We ran r2SCAN meta-GGA on a neutral F vacancy (site 1 of 6) in a sheet of ZnBi2F12 (30-atom cell, from the pure elements) (remark: doubtful: it includes the strain energy of another functional's geometry) and found that its E_f is 2.1 eV.

Experimentally, ZnCu (Pm-3m) has a formation enthalpy of -23 kJ/mol. When ZnCu (No. 227) is calculated with HSE06 hybrid DFT, the formation energy is -0.1 eV per atom.

As measured, SrPdSi3 (I4mm) has a = 4.296 Å (X-ray powder diffraction). We ran r2SCAN meta-GGA on SrPdSi3 (No. 107) and found that its unit-cell parameter a is 4.300 angstrom.

We ran r2SCAN meta-GGA on Al5Se8 (No. 216) and found that its volume is 22 Å³ per atom.